Simulation summary

ScTiN2 [P63/mmc] / DFT-r2SCAN / mass density 4.84 g/cc / signed distance to the hull of all other phases (positive above) 97 meV per atom / E_coh per atom 6.54 eV per atom / total DOS at the Fermi energy 0.28 per eV per atom
GaIn₃N₄ [Pmn2₁, orthorhombic], gap: G0W0, wavelength: 193, period: 100, width: 30, height: 150 / r²SCAN with the gap of G0W0@r²SCAN, with independent particles / 193 nm refractive index (RI) of the film 2.26 / extinction coefficient κ of the film at a wavelength of 193 nm 1.22
Ga₂GeP₄Zn [I4̄2m, tetragonal] / r²SCAN+rVV10 / bulk modulus B 89 GPa
Ca₂Ge₂Li₂Se₃Sr₂Te₄ [R3̄m, rhombohedral] / r²SCAN+rVV10 / net magnetic moment μ 0.00 μB/atom
B₆MgSc₂ [Pmma, orthorhombic] / phonons alone in r²SCAN, at 300 K / electron mean free path λ at 300 K (r2SCAN, with any SOC correction) 9.9 nm / resistivity due to electron-phonon scattering at 300 K 17.58 micro-ohm cm
CuLuTe₂Ti₃Zr₂ [Amm2, orthorhombic] / r²SCAN+rVV10 / mass density 7.66 g/cc / signed distance to the hull of all other phases (positive above) 49 meV per atom / E_coh per atom 5.06 eV per atom / total DOS at the Fermi energy 0.78 per eV per atom
CaO₅Ti₂ [Pmmn, orthorhombic] / r²SCANh / net magnetic moment μ 0.00 μB/atom
Li₃Mo₂N₄ [P6̄m2, hexagonal] / DFT-r2SCAN (remark: the magnetic order is undecided) / maximum local magnetic moment 0.14 μ_B / magnetization 0.02 T / absolute spin polarisation at the Fermi level 23 % / magnetic energy difference ΔE = E_other − EFM (lowest-energy other order) 0.0 meV per magnetic atom
InLiPb₂ (221) [P4/mmm, tetragonal] / DFT-r2SCAN / E_surf 0.39 J m-2
Fe₃Mn₂Ni₃ [Pmm2, orthorhombic] / DFT-r2SCAN / formation enthalpy -0.13 eV per atom
Bi₂O₁₂PbSi₃Th [P2₁3, cubic] / DFT-r2SCAN / cell volume per atom 14.8 Å3/atom
MnP-type IrSi [Pnma] / DFT-r2SCAN / bulk modulus B 227 GPa
Cd₃GeLi₂SSe₂Te₃ [Cm, monoclinic] / r²SCAN+rVV10 / mass density 4.70 g/cc / signed distance to the hull of all other phases (positive above) 83 meV per atom / E_coh per atom 2.93 eV per atom
BaCuNd₂O₅ [Pnma, orthorhombic] / r²SCAN+U / formation enthalpy -2.92 eV per atom
AsBiO₃ [P2₁3, cubic] / DFT-HSE06 / net magnetic moment μ 0.00 μB/atom
Dy₆O₁₂Re [P2₁/c, monoclinic] / DFT-r2SCAN / shear modulus μ 67 GPa / Young's modulus of elasticity 175 GPa
SrAg6Al4Ge2O12 [Cm] / DFT-r2SCAN / shear modulus μ 50 GPa / Young's modulus of elasticity 130 GPa
K2ZnV2O7 [C2/c], (010) surface / r²SCAN+U / valence band maximum below the vacuum level 5.53 eV
Mg₂O₆SbY [C2/m, monoclinic] / DFT-r2SCAN / shear modulus μ 74 GPa / Young's modulus of elasticity 184 GPa
Cu₄SnZn₃ [Im3̄m, cubic] / DFT-r2SCAN / bulk modulus B 121 GPa
AlCaGe [P6̄2m, hexagonal] / DFT-r2SCAN / mass density 3.40 g/cc / E_coh per atom 3.71 eV per atom / total DOS at the Fermi energy 0.34 per eV per atom
thortveitite (O₇Sc₂Si₂), temperature: 300 / DFT-r2SCAN / r2SCAN BTE lattice thermal conductivity along c at 300 K 10.86 W m-1 K-1; vs expt.: thermal conductivity = 9.3 W/(m K) (polycrystal, 295 K, steady-state thermoreflectance)
Ni7O8 [Cmmm] / r²SCAN+U / mass density 6.28 g/cc
Cd₂GaLiMg₄ (321) [I4/mcm, tetragonal] / DFT-r2SCAN / E_surf 0.69 J m-2